Simulation summary

Within rev-vdW-DF2, NTaV2 (No. 12) is found to have an atomic volume of 12 Å³ per atom.
Within SOGGA, tetragonal Fe2B (I4/mcm) is found to have an atomic volume of 9 Å³ per atom. In experiments on it, the volume is 9.24 Å³/atom (diffraction).
LiNaS2Zn (No. 156) was studied in BEEF-vdW, where its atomic volume equals 19 Å³ per atom.
Within r²SCAN+SOC, ordered MoGe0.5Si1.5 (No. 38) is found to have an atomic volume of 14 Å³ per atom.